compound	space group	system	functional	remark	result	expt.
PtS	P42/mmc	at 6 GPa	GGA-PBEsol	-	bulk modulus 176 GPa	-
face-centered cubic La	-	-	GGA-PBEsol	-	elastic constant C44 22.30 GPa; longitudinal speed of sound in a polycrystal 2.711 km/s	C44 18 GPa (fcc); La (hexagonal, P63/mmc): longitudinal speed of sound 2770 m/s (293 K)
TiNbMoAl5	P4/mmm	-	GGA-PBEsol	-	energy of formation -0.27 eV per atom	-
ordered Si₀.₅Sn₀.₅	P-6m2	-	GW (G0W0@PBE)	doubtful: the step to a band edge, which was taken from another method's bands, may not hold here	calculated smallest direct gap 0.522 eV	-
AlB2N2P	P3m1	-0.75% biaxial strain in the (0001) plane	GGA-PBEsol	-	volume 9.4 Å³ per atom	-
NbSiAs	P4/nmm	+2% biaxial strain in the (001) plane	GGA-PBEsol	-	resistivity at 300 K 45.0 μΩ cm	unstrained NbSiAs (P4/nmm): resistivity 410 μΩ cm (300 K)
B1 BaSe	-	-	WC	-	calculated smallest direct gap 2.033 eV	smallest direct gap 3.66 eV (NaCl type, single crystal, 2 K, direct gap at X point)
PbAl₃	Pm-3m	-	EAM (force field)	-	shear modulus (Hill average) 7.30 GPa; Young's modulus (Hill average) 20.97 GPa; highest zone-centre vibration of the computed cell 182.5 cm⁻¹; Poisson's ratio (Hill average) 0.437; longitudinal speed of sound in a polycrystal 3.428 km/s; transverse speed of sound in a polycrystal 1.146 km/s	-